Computed values

InTe in R3m was studied in PBE+D4, where its atomic volume equals 35.5 Å^3/atom. In the lab, InTe (Fm-3m) shows a volume of 29.22 Å³/atom (diffraction).
Sr2PtSeO6 in I4/m, no. 87 was studied in MACE-MPA-0 (machine-learned potential), where its atomic volume equals 13.2 Å^3/atom.
Within DFT (PBEsol), Ga2NAs in P3m1, no. 156 is found to have an atomic volume of 16.6 Å^3/atom.
Within DFT (PBE), EuSrO2 in P2/m, no. 10 (+1.2% uniaxial strain parallel to [001]) is found to have an atomic volume of 17.0 Å^3/atom.